When Co2CuAl (space group Fmmm) is calculated with OFR2, the computed bandgap energy is 0.00 eV. We ran LDA on the Ni-In-Sn compound Ni₆In₅Sn (space group No. 155) (+0.75% [0001]/[11̄00] shear strain) and found that its computed bandgap energy is 0.00 eV. We ran HISS on the strontium ruthenium oxide SrRu₂O₆ (space group No. 162) and found that its computed bandgap energy is 0.00 eV. In the lab, it shows a band gap of 0.4 eV (single crystal, 10 K, Ru L3 RIXS). We ran HSEsol+SOC on the barium iridium nickel arsenide BaIrNiAs₂ (space group No. 119) and found that its computed bandgap energy is 0.00 eV. We ran HISS+SOC on the lanthanum nickel aluminum germanide LaNiAl₄Ge₂ (space group No. 166) (-1% isotropic strain within the (0001) plane) and found that its computed bandgap energy is 0.00 eV. When In₅P₃AsSb (space group No. 8) (+1.5% isotropic strain within the (001) plane) is calculated with evGW@r²SCAN, the computed bandgap energy is 0.57 eV. When KLuSe2 (space group P-3m1) (+1% biaxial strain in the (10-10) plane) is calculated with HSE06, the computed bandgap energy is 2.89 eV. When the manganese tin sulfide Mn₂SnS₄ (space group No. 65) is calculated with HSE06, the computed bandgap energy is 1.59 eV. When the rubidium yttrium sulfide RbYS₂ (space group No. 194) (+1.5% isotropic strain within the (101̄0) plane) is calculated with HSE06, the computed bandgap energy is 3.31 eV. Experiment gives RbYS2 (R-3m) an optical gap of 4.04 eV (at room temperature, from photoluminescence excitation spectra, on an Eu-doped single crystal). We ran HSE12s on CuIn3As2S2 (space group P-4m2) and found that its computed bandgap energy is 0.80 eV. We ran HSE06 on TiGeO4 (space group Pmma) (2 + 2 superlattice) and found that its computed bandgap energy is 3.73 eV. When the Ru-Co-Al compound RuCoAl (space group No. 63) (-0.8% isotropic strain within the (001) plane) is calculated with optB88-vdW, the computed bandgap energy is 0.00 eV. We ran HSE06 on Ca₂In₂I₃Cl₃ (space group No. 8) and found that its computed bandgap energy is 3.61 eV. When Be₃Zn₃S₅Se (space group No. 156) (-2% isotropic strain within the (0001) plane) is calculated with B1WC, the computed bandgap energy is 2.76 eV. We ran mBEEF on the iridium silicide Ir₂Si (space group No. 189) and found that its computed bandgap energy is 0.00 eV. When Ga₂MoWO₈F₂ (space group No. 115) is calculated with r²SCAN+D3(BJ), the computed bandgap energy is 3.64 eV. When the magnesium lanthanum indium nitride MgLa₂InN (space group No. 123) is calculated with PBEsol, the computed bandgap energy is 0.00 eV. We ran PBEsol on Sc2AgSn (space group Fm-3m) and found that its computed bandgap energy is 0.00 eV. We ran vdW-DF3-opt2 on the indium gallium aluminum arsenide InGa₂Al₃As₆ (space group No. 156) and found that its computed bandgap energy is 0.17 eV. When cinnabar-type CdTe (space group No. 152) (ε = +1% along [11̄00], all other strain components zero) is calculated with LDA, the computed bandgap energy is 0.29 eV. Experiment gives unstrained CdTe (F-43m) a band gap of 1.4 eV (298 K, direct). We ran HSE06 on AlBN₂ (space group No. 115) (at 2 GPa) and found that its computed bandgap energy is 3.96 eV. We ran GW (G0W0@r²SCAN) on ZnAl₂SiN₄ (space group No. 6) and found that its computed bandgap energy is 4.36 eV. We ran PBEsol on Cs₂KZrOBr₅ (space group No. 107) and found that its computed bandgap energy is 2.75 eV. We ran HSE06 on the Cr-In compound Cr₄In (space group No. 87) and found that its computed bandgap energy is 0.00 eV. When the titanium tantalum vanadium nitride TiTa₂V₃N₆ (space group No. 156) (in the unit cell of TiTa₂Nb₃N₆) is calculated with optB88-vdW, the computed bandgap energy is 0.00 eV. When BaSrAg₂S₂Se (space group No. 8) (at 3 GPa) is calculated with HLE17, the computed bandgap energy is 1.85 eV. When TaAsO5 (space group P4/nmm) is calculated with WC, the computed bandgap energy is 3.77 eV. We ran OFR2 on CrGeN₂ (space group No. 194) and found that its computed bandgap energy is 0.00 eV. When SnZr₃SeTe₇ (space group No. 6) is calculated with HSE06+D3(BJ), the computed bandgap energy is 0.00 eV. We ran PBEsol+DMFT on the barium vanadium nickel phosphide BaVNiP₂ (space group No. 119) (under biaxial strain of +1.6% in the (110) plane, other dimensions fixed) and found that its computed bandgap energy is 0.00 eV. We ran r²SCAN+rVV10 on LaNiCuGa (space group R3m) (-1.5% uniaxial strain along [1-100]) and found that its computed bandgap energy is 0.00 eV. We ran PBEsol on CdAsS₂Br (space group No. 12) and found that its computed bandgap energy is 1.13 eV.